{"formula": "InAlP2", "sg": "P3m1", "case": "-4.5% biaxial strain in the (0001) plane, other dimensions held", "xc": "GFN1-xTB (tight binding)", "energy relative to the unstrained structure [meV/atom]": 54.54, "mean biaxial stress (tension positive) [GPa]": -9.053}
{"formula": "NiAs-type vanadium phosphide", "xc": "PBEsol", "unit-cell edge length a [Å]": 3.083, "cell parameter along the c axis [Å]": 6.252, "mass per unit volume [g/cc]": 5.285, "average nearest-neighbour interatomic distance [Å]": 2.369, "lab value": "a = 3.18, c = 6.22 Å (powder X-ray diffraction), density = 5 g/cm³ (specific gravity)"}
{"formula": "cubic gallium arsenide", "case": "(001) plane strained biaxially by -4.5%, remaining dimensions unchanged", "xc": "GW (G₀W₀@PBE)", "computed smallest direct gap [eV]": 2.054, "lab value": "unstrained GaAs (zincblende, F-43m): band gap = 1.43 eV"}
{"formula": "zinc-blende indium phosphide", "sg": "F-43m", "case": "+1.5% uniaxial strain parallel to [001]", "xc": "SCAN", "effective mass of electrons [m₀]": 0.07, "lab value": "unstrained InP (cubic, F-43m): electron mass = 0.08 m_e"}